{"formula": "TiRe3S6Te2", "sg": "P3m1", "xc": "DFT (PBEsol)", "remark": "doubtful: it includes the strain energy of another functional's geometry", "heat of formation [eV/atom]": -0.4}
{"formula": "LaGa2", "sg": "Fd-3m", "xc": "DFT (PBEsol)", "heat of formation [eV/atom]": -0.6, "observed": "LaGa2 (P6/mmm): formation enthalpy = -208 kJ/mol (give or take 0.025, by direct synthesis calorimetry)"}
{"formula": "rhombohedral BaIr2Ni", "sg": "R3m", "xc": "HSE06 hybrid DFT", "heat of formation [eV/atom]": -0.1}
{"formula": "trigonal Sr2GeSe3", "sg": "P-3m1", "xc": "DFT (PBEsol)", "heat of formation [eV/atom]": -1.4}